DFT results

crystal, space group, system, theory, result, observed
TiRuO4 (titanium ruthenium oxide), Cmmm, -, DFT-PBE, formation enthalpy -1.95 eV atom⁻¹, -
AlInO3, R3c, -, DFT-PBEsol, average volume per atom 10.2 Å³/atom, -
Heusler MnNi2Sn, -, -, DFT-PBE, net magnetic moment μ 0.99 μB per atom, saturation moment per atom 1.012 μB (saturation magnetisation)
BaMgSi (barium magnesium silicide), P4/nmm, "(100)-oriented surface, film thickness 11.5 Å", PET-OMAD-S (machine-learned potential), surface energy γ 0.79 J m-2, -
Tl, Cmcm, -, DFT-PBEsol, N(E) within ~0.4 eV of EF 0.435 states/eV per atom; orientationally averaged unscreened plasma frequency 7.821 eV; orientation-averaged ρλ product 10.66 10⁻¹⁶ Ω m², -
BP, -, "(110) film, about 8 Å thick, with N for the outermost P", PBE+D3, IP 5.01 eV, -
InAuS3 (indium gold sulfide), Cc, -, PET-MAD-S 1.6 (machine-learned potential), bulk modulus 24 GPa, -
Ge3Si2C, Cm, "neutral Ge-on-Si antisite (next to 2 C), supercell size: 36 atoms", DFT-PBEsol, maximum host-atom displacement 0.105 angstrom, -
NiAs-type SnCu(11-20) surface, P6_3/mmc, film thickness 8.2 Å, MACE-MPA-0 (machine-learned potential), surface energy γ 0.68 J m-2, -
TiIr3O8 (titanium iridium oxide), P2/m, "neutral Ir-site vacancy (site 1 of 2), supercell size: 24 atoms", DFT-PBE, average outward displacement of the defect's nearest neighbors 0.160 angstrom; maximum host-atom displacement 0.244 angstrom, -
MgBrI, -, "S substituting for I in a sheet, 1 in 12", SevenNet-0 (machine-learned potential), energy of substitution 0.98 eV, -
ordered In0.5Ga0.5(110) surface, Pm-3m, film thickness 7.5 Å, DFT-r2SCAN, N(E) within ~0.2 eV of EF 0.453 states/eV per atom, -
HfTa2C3 (hafnium tantalum carbide), Immm, "Si substituting for C (site 1 of 2), biaxially strained by -1.5% in the (001) plane ({110} in cubic notation), substituted fraction 1/15", DFT-PBEsol, N(E) within ~0.4 eV of EF 0.273 states/eV per atom, -
Zr3C2 (zirconium carbide), R-3c, -, DFT (LDA), N(E) within ~0.4 eV of EF 0.621 states/eV per atom, -
Ba4Ti2PtO10 (barium titanium platinum oxide), Cmce, "K substituting for Ba (9-fold site), substituted fraction x = 1/8", DFT-PBEsol, energy of substitution 3.62 eV, -
B2 RuAl(110) surface, Pm-3m, film thickness 10.6 Å, RPBE, work function 4.60 eV, -